Fr<sub>2</sub>HfF<sub>6</sub> (P-3m1) | r²SCAN | cell parameter a 6.509 Å | density 6.595 g/cm³ | mean distance to the closest neighbouring atom 2.271 Å
MgHg3ZnTe5 (R3m) | PET-OMat-S (machine-learned potential) | minimum optical phonon frequency ω<sub>min</sub> at the Γ point (imaginary modes negative) 18.72 1/cm
A15 Nb<sub>3</sub>Rh, under biaxial strain of +1.5% in the (001) plane | HSE06 (remark: without LO-TO splitting) | highest-frequency Γ mode without LO–TO splitting 319 1/cm
BaO$_{7}$Te$_{2}$Zn (No. 40), (001) biaxial strain, ε$_{∥}$ = -3%, ε$_{⊥}$ = 0 | MACE-MPA-0 (machine-learned potential) (remark: without LO-TO splitting) | highest-frequency Γ mode without LO–TO splitting 771 1/cm
TaNb<sub>5</sub> (Cmmm) | r²SCAN | volume per atom 18.0 A^3/atom
ScZnIn (F-43m) | SevenNet-l3i5 (machine-learned potential) | bulk modulus B 61 GPa
WV<sub>3</sub>N<sub>4</sub> (Cmm2) | PET-OMat-S (machine-learned potential) | volume per atom 9.1 A^3/atom
GaAl<sub>2</sub>NP<sub>2</sub> (P3m1), under biaxial strain of +0.5% in the (0001) plane | r²SCANh | theoretical E<sub>g</sub> (direct) 1.039 eV
SrCa<sub>2</sub>NAs (P4/mmm) | HSE06 | theoretical bandgap 1.05 eV
PtGeSi (F-43m) | HSEsol | theoretical bandgap 0.00 eV
K₂PbHfTe₄ (P2/m, #10), pressure: 0.5 GPa | HSE06 (remark: without LO-TO splitting) | highest-frequency Γ mode without LO–TO splitting 150 1/cm
RuAl<sub>2</sub> (Fddd), under biaxial strain of -0.5% in the (100) plane | PBEsol (remark: doubtful: the gap is so narrow that the bands may be crossed or inverted) | theoretical bandgap 0.12 eV; vs measured: unstrained RuAl2 (Fddd): band gap 0.3 eV (polycrystal, 95% dense, Arrhenius fit of resistivity above 500 K)
GdSnN (P4/nmm), at 2 GPa | WC | density of electronic states g(E) within roughly 0.2 eV on either side of the Fermi level 0.480 states/eV per atom | spin polarization around the Fermi energy 18.17 % | largest on-site spin moment 6.789 μ_B
AgLi$_2$PSeS$_3$ (Cm, no. 8) | PBEsol (remark: doubtful) | effective mass of electrons 0.52 m0
ordered SnSe<sub>0.75</sub>Te<sub>0.25</sub> (R-3m), under biaxial strain of +1.5% in the (0001) plane | HISS | volume per atom 28.6 A^3/atom
Nb<sub>3</sub>MoRu<sub>2</sub> (Cmmm), under biaxial strain of +1.5% in the (001) plane | SOGGA | volume per atom 15.8 A^3/atom
Sr<sub>2</sub>PdPtH<sub>8</sub> (C2/m) | PBEsol | static dielectric constant κ 12.4
TaC (Cmcm) | HSE06 | volume per atom 12.1 A^3/atom; vs measured: TaC (Fm-3m): volume 11.04 Å³/atom (diffraction)
Na<sub>2</sub>PbHgCl<sub>6</sub> (R3), uniaxially strained by +0.75% along [1-100] | PBEsol | strain energy per atom 0.087 meV per atom | applied uniaxial stress (σ > 0 for tension) 0.139 GPa
Au<sub>5</sub>Cd (P-62m) | HSEsol | theoretical bandgap 0.00 eV
Li3NbS3Te (R3m), +2% biaxial strain in the (0001) plane | PBEsol | minimum optical phonon frequency ω<sub>min</sub> at the Γ point (imaginary modes negative) 54.66 1/cm | mean clamped-ion dielectric constant 3.592 | directionally averaged long-wavelength refractive index 1.895
Cu3N (Pm-3m), +2.25% biaxial strain in the (001) plane | HISS | volume per atom 14.3 A^3/atom; vs measured: unstrained Cu3N (Pm-3m): volume 13.87 Å³/atom (diffraction)
Sr<sub>4</sub>O<sub>3</sub>F<sub>2</sub> (C2/m) | PBEsol (remark: without LO-TO splitting) | highest-frequency Γ mode without LO–TO splitting 405 1/cm
K2RbBiF6 (R3), +3% biaxial strain in the (11-20) plane, other dimensions held | DD-RSH-CAM | theoretical E<sub>g</sub> (direct) 9.480 eV
ordered In<sub>1.5</sub>Al<sub>0.5</sub>NAs (Cm) | PET-OMat-S (machine-learned potential) | ΔE<sub>f</sub> -0.06 eV per atom
SrSnP<sub>2</sub>O<sub>8</sub> (C2/m) | WC (remark: doubtful) | hole effective mass (harmonic mean over directions) 2.056 m0
BeHg<sub>3</sub>S<sub>2</sub>Te<sub>2</sub> (R3m) | PBEsol | ΔE<sub>f</sub> -0.23 eV per atom
MgMoIr<sub>2</sub> (P4/mmm) | RPA@r²SCAN (remark: doubtful: it includes the strain energy of another functional's geometry) | ΔE<sub>f</sub> -0.33 eV per atom
AgInSiS4 (I-4) | PBEsol | volume per atom 21.8 A^3/atom
CsInCl2 (C2/c) | HISS | theoretical bandgap 3.41 eV
AgGaSe2 (P3m1) | rev-vdW-DF2 | volume per atom 22.1 A^3/atom; vs measured: AgGaSe2 (I-42d): volume 24.42 Å³/atom (diffraction)
TeSe<sub>3</sub>O<sub>8</sub> (Ama2), uniaxially strained by -3% along [010] | rVV10 | theoretical bandgap 2.72 eV